K3TcO2(CN)4 (P-1): calculated and measured properties

Volume
- calculated, r²SCAN+rVV10: 18.5 Å³/atom
- calculated, r2SCAN: 19.14 Å³/atom
- expt.: 18.93 Å³/atom (90 K, diffraction)